| Compound | Space group | Case | expt. | Method | Remark | Result |
|---|---|---|---|---|---|---|
| W₃VS₄Se₄ | P3m1 | point defect Va_{W}⁰ (next to 6 Se), 36-atom cell | - | r2SCAN+D3(BJ)-ATM | - | density of electronic states g(E) within roughly 0.4 eV on either side of the Fermi level 0.302 states/eV per atom; near-EF spin polarization -11.17 %; net spin magnetic moment per cell 3.016 μB; maximum site-projected spin moment 0.991 μB |
| CaNi₄Sn₂ (101) | I4/mcm | 8.1 Å film | - | DFT-LDA | - | vacuum work function 4.11 eV |
| Cs₂PoCl₂Br₄ | I4/mmm | - | - | r2SCAN+SOC | doubtful: it includes the strain energy of another functional's geometry | heat of formation -1.44 eV/atom |
| Au₅Ag | P4/mmm | point defect Pt_{Ag}, 1 in 4 | - | DFT (r2SCAN) | - | lattice parameter a 2.924 Å; cell parameter along the c axis 12.21 Å; average of the 12 shortest interatomic distances from the doping site 2.884 Å; ΔV/V (per-atom volumes) -0.535 % |
| Bi2InSe4I | C2/m | neutral Kr interstitial, 24-atom cell | - | hybrid DFT (HSE06) | - | theoretical largest energy gap near the Fermi level 1.451 eV; theoretical E_gap (HOMO-LUMO) 1.451 eV |
| TiIrGe | P-6m2 | - | TiIrGe (Pnma): Debye temperature = 399 K (polycrystal, calorimetric, T^3 term of low-temperature specific heat) | hybrid DFT (HSE06) | - | elastic constant C33 379.0 GPa; elastic constant C44 64.68 GPa; Poisson's ratio (Hill) 0.322; polycrystalline longitudinal sound velocity 5.376 km/s; shear sound speed (polycrystalline) 2.753 km/s; θD^el 373.9 K |
| Mn₄CrO₈ | C2/m | point defect Cr_{Mn}⁰ (site 1 of 3), 26-atom cell, from the pure elements | - | r2SCAN+rVV10 | not the ground state | energy of formation -0.70 eV |
| LiC₂HO₂ (010) | P1̄ | 9.4 Å film | - | hybrid DFT (HSE06) | - | theoretical energy band gap 4.71 eV |
| nickel trialuminide (NiAl₃) | Pmmm | point defect Zn_{Ni}, 1 in 8 | - | optB88-vdW | doubtful: it includes the strain energy of another functional's geometry | substitution energy E_sub 1.03 eV |
| MgCd₂Hg₂S₅ | Imm2 | - | - | MACE-MPA-0 (machine-learned potential) | - | Hill shear modulus 15.33 GPa; Hill Young's modulus EH 41.72 GPa; Poisson's ratio (Hill) 0.361; polycrystalline longitudinal sound velocity 3.691 km/s; shear sound speed (polycrystalline) 1.721 km/s; θD^el 194.7 K |
| ruthenium dinitride (RuN₂) | Pnnm | (100) surface, 4.1 Å film | - | DFT (r2SCAN) | doubtful: it includes the strain energy of another functional's geometry | surface formation energy 2.50 J/m2 |
| Hf3PtS8 | - | neutral S vacancy (site 4 of 4) in a sheet, 36-atom cell | - | DFT-LDA | doubtful | ionisation energy 6.30 eV |
| MgCu₄Bi | F4̄3m | - | - | DFT (r2SCAN) | - | lattice parameter a 7.160 Å |
| dititanium carbide (Ti₂C) | I4₁/amd | point defect Na_{Ti}, 1 in 16 | - | DFT (PBEsol) | - | density of electronic states g(E) within roughly 0.4 eV on either side of the Fermi level 0.632 states/eV per atom |
| CrIr5 | Cmmm | (010) surface, 17.0 Å film | - | hybrid DFT (HSE06) | doubtful: it includes the strain energy of another functional's geometry | surface formation energy 3.18 J/m2 |
| Ba₃SrAs | R3̄m | - | - | DFT (PBEsol) | - | density of electronic states g(E) within roughly 0.4 eV on either side of the Fermi level 1.234 states/eV per atom |
| L12 Pd₃Sn | Pm3̄m | point defect Ru_{Sn}, 1 in 8 | - | DFT (PBEsol) | doubtful: the moment doesn't fit the electron count, so bands are partly filled on this k-mesh | net spin magnetic moment per cell 3.591 μB; maximum site-projected spin moment 2.004 μB |
| Zn₃In (110) | Cmcm | 9.7 Å film | - | hybrid DFT (HSE06) | doubtful | density of electronic states g(E) within roughly 0.2 eV on either side of the Fermi level 0.301 states/eV per atom |
| HfTaNi₆ | P6̄m2 | - | - | DFT (r2SCAN) | - | lattice parameter a 5.156 Å; cell parameter along the c axis 4.261 Å |
| MgCdI4 | R-3m | Cu substituting for Cd, 1 in 4 | - | DSH | - | theoretical E_gap (HOMO-LUMO) 3.982 eV; net spin magnetic moment per cell 1 μB; maximum site-projected spin moment 0.792 μB |
| Zr2TiN | Immm | - | - | MACE-MPA-0 (machine-learned potential) | - | volume 17.2 Å3/atom |
| Na₂BiSbO₄ | C2 | point defect Cl_{O} (3-fold site), 1 in 16 | - | hybrid DFT (HSE06) | - | theoretical largest energy gap near the Fermi level 1.982 eV; theoretical E_gap (HOMO-LUMO) 0.000 eV |
| MgY₃Sc₃Se₈ | R3̄m | point defect v_{Se}⁰ (6-fold site), 30-atom cell, from the pure elements | - | DFT-LDA | doubtful: it includes the strain energy of another functional's geometry | energy of formation 4.37 eV |
| niobium metal (Nb) | - | (001) slab, about 14 Å thick, with Ta for the outermost Nb | - | rMS-RPBEl | - | vacuum work function 4.68 eV |